Calculated properties

CrN in P-6m2, +2.4% biaxial strain in the (11-20) plane by PET-OMAD-S (machine-learned potential) => strain energy per atom 19.81 meV/atom, average in-plane stress (tensile positive) 16.11 GPa
AuAg7InBi in Pm by vdW-DF-C09 => calculated energy gap 0.00 eV
GaB5N5P in Amm2 by HSE06@PBE => calculated min. direct gap 2.123 eV
HfZrCrN3 in P3m1, constrained to the HfZrTiN3 lattice by DFT (LDA) => density of electronic states g(E) within roughly 0.2 eV on either side of the Fermi level 0.355 states/eV per atom, spin polarisation near the Fermi level -4.50 %, largest atomic spin magnetic moment 2.208 Bohr magnetons
Sr2Mn2O5 in Pbam, +1.5% biaxial strain in the (010) plane by DFT-PBEsol (remark: not the ground state) => largest atomic spin magnetic moment 3.448 Bohr magnetons, strain energy per atom 3.659 meV/atom, average in-plane stress (tensile positive) 3.183 GPa; vs experiment: unstrained Sr2Mn2O5 (Pbam): ordered moment 3.44 μB (for Mn, 20 K, neutron powder diffraction)
BaAl2ZrO6 in R32 by DFT (r2SCAN) (remark: doubtful: it includes the strain energy of another functional's geometry) => E_f -3.18 eV/atom
GaIn6P7 in R3m by PBE+D4 => calculated energy gap 0.50 eV
Zn4Sn2SiGeO12 in R3, at 10 GPa by DFT (r2SCAN) => mean atomic volume 9.7 Å³/atom